Calculated properties

compound  symmetry  system  theory  remark  result  lab value
Sr2MgSe3  P-3m1  -  WC  -  theoretical smallest direct gap 2.186 eV  -
C6H8N2O2  P21/c, no. 14  0.5 GPa  HSE12s  -  theoretical smallest direct gap 3.339 eV  -
CdPbHg4Se2Te4  C2, no. 5  -  GW (G0W0 from PBEsol)  -  theoretical smallest direct gap 1.917 eV  -
zirconium triselenide  Cmcm, no. 63  ε_biax = -2% in the (010) plane  optB88-vdW  doubtful: the gap is so narrow that the bands may be crossed or inverted  theoretical smallest direct gap 0.445 eV  -
monoclinic Ba2BiTaO6  -  +0.75% uniaxial strain parallel to [001]  GW (G0W0 from HSE06)  -  theoretical smallest direct gap 3.825 eV; median energy of the optical transitions 8.303 eV  Ba2BiTaO6 (R-3): band gap 3.2 eV (film, 40 nm, optical absorption)
HfSn4S7Se3  P3m1, no. 156  -  r²SCAN0  -  theoretical smallest direct gap 2.953 eV  -
C8H6F3NO  P-1, no. 2  4.5 GPa  HSE06+D3(BJ)  -  theoretical smallest direct gap 4.137 eV  -
potassium lead tribromide  Pnma, no. 62  -  SCAN  -  theoretical smallest direct gap 3.688 eV  -